Calculated properties

| Crystal | Space group | Case | Theory | Remark | Result | expt. |
|---|---|---|---|---|---|---|
| Fe5Pt3 | Im-3m, #229 | at the lattice parameters of Fe5Co3 | DFT (PBE) | - | near-Fermi-level density of states (DOS, window half-width ≈ 0.2 eV) 1.270 states/eV per atom; spin polarization near the Fermi level -65.09 %; largest on-site spin moment 2.635 Bohr magnetons | - |
| LaScO3 | C2/m | - | DFT (PBEsol) | - | CBM effective mass 1.02 m_0 | - |
| rutile VO2 | P42/mnm | - | DFT (PBE) | doubtful: it includes the strain energy of another functional's geometry | formation energy per atom -2.3 eV/atom | formation enthalpy -713 kJ/mol (tetragonal) |
| ZnGeN2 | P3m1 | - | DFT (PBE) | - | cell volume per atom 12 Å³/atom | ZnGeN2 (Pna21): volume 11.40 Å³/atom (diffraction) |